Calculated properties

formula  space group  case  theory  remark  result  experiment
Ti4Mn2AlC5  P63/mmc  -  r2SCAN  -  D_calc 5.07 g/cm3; energy relative to competing phases 2 meV per atom; cohesive energy 6.29 eV atom⁻¹; density of states at the Fermi level 0.23 per eV per atom  -
Zn9Ti3V4N16  P-4, no. 81  -  r2SCAN  the magnetic order is undecided  maximum local moment m_max 0.27 Bohr magnetons; saturation magnetization 0.05 T; absolute value of the spin polarization at E_F 74 %; ferromagnetic stabilization energy relative to the lowest competing magnetic order 3 meV per magnetic atom  -
La2MnIrN4  P21/m, no. 11  -  r2SCAN  -  atomic volume 15.0 Å^3/atom  -
PbFe2O4  Ama2, no. 40  -  HSE06  -  magnetic moment per atom 0.00 μB per atom  -
NdHfAl2  Pbcm  -  r2SCAN  4f moments left out; the magnetic order is undecided  magnetic moment per atom 0.07 μB per atom  -
MgBeTe2  Pna21, no. 33  -  r²SCAN+rVV10  -  D_calc 4.36 g/cm3; energy relative to competing phases 37 meV per atom; cohesive energy 3.39 eV atom⁻¹  -
NaCo2O4  P21/m, no. 11  -  r²SCAN+U  -  maximum local moment m_max 1.00 Bohr magnetons; saturation magnetization 0.00 T; ferromagnetic stabilization energy relative to the lowest competing magnetic order -21.8 meV per magnetic atom  Na0.5CoO2 (alloy, Pmmn): ordered moment 0.34 μB (for Co, Co1 site (larger moment), low temperature, neutron diffraction)
MgVSiO4  Cmcm  -  r2SCAN  -  maximum local moment m_max 2.23 Bohr magnetons; saturation magnetization 0.00 T; ferromagnetic stabilization energy relative to the lowest competing magnetic order -105 meV per magnetic atom  -
TaC  P63/mmc  no spin  r2SCAN  -  G 215 GPa; Young's modulus 530 GPa  TaC (B1, Fm-3m): shear modulus 220 GPa (300 K); TaC (Fm-3m): Young's modulus 560 GPa
bismuth(III) phosphate  Cmcm, no. 63  -  r2SCAN  -  atomic volume 14.3 Å^3/atom  BiPO4 (P21/m): volume 13.44 Å³/atom (diffraction)
MnCu2  Pmma  -  r2SCAN  -  G 53 GPa; Young's modulus 141 GPa  -
ZrNH  F-43m, no. 216  -  r2SCAN  -  E_form -1.29 eV atom⁻¹  -